DFT results

formula; space group; case; method; remark; magnetic moment [Bohr magnetons per atom]; experiment
PuIn3; P4/mmm; -; r²SCAN+SOC; not the ground state; 0.00; -
Hf2Co6C; Fm-3m; FM ordering; DFT-HSE06; -; 0.24; -
AlB2-type uranium disilicide; -; -; WC; -; 0.49; -
VSe; P63/mmc; -1% biaxial strain in the (0001) plane; DFT-PBEsol; not the ground state; 0.98; -
MnPd2Al4; R-3m; AFM, alternating (0001) planes; DFT-r2SCAN; -; 0.00; -
Hf4TiV; Amm2; -; N12; -; 0.25; -
RbCrTe2O8; P-3; -; vdW-DF2; doubtful: it relaxed to a cell whose proportions differ from the given one's by over 8%; 0.25; -
FeCoPtNi; Pmmm; biaxial ε∥ = -0.5%, (001) plane; DFT-PBEsol; -; 1.38; unstrained Fe0.25Co0.25Ni0.25Pt0.25 (alloy, Fm-3m): saturation moment per atom = 1.456 μB (50 K, isothermal magnetization curve)
NiGeO3; R-3; R-3 ordering, 62% unlike pairs; DFT-HSE06; not the ground state; 0.40; -
Ti2Cu3; P4/nmm; biaxial ε∥ = +1.2%, (001) plane; DFT-PBEsol; -; 0.06; -
MnNiZn6; I4/mmm; under 12 GPa; OFR2; -; 0.00; -
Nb2FeNi9; P4/mmm; in the unit cell of Zr2FeNi9; DFT-PBEsol; -; 0.35; -
Fe6InGaB; P-6; FM ordering; AM05; -; 1.53; -
Fe2AgGa3; P4/mmm; -; HSE03; doubtful: it relaxed to a cell whose proportions differ from the given one's by over 8%; 0.84; -
MnB2GeO6; R-3; AFM, alternating (0001) planes; DFT-PBEsol; -; 0.00; -
CsKMoOF5; Imm2; biaxial ε∥ = +2%, (010) plane; HSEsol; -; 0.11; -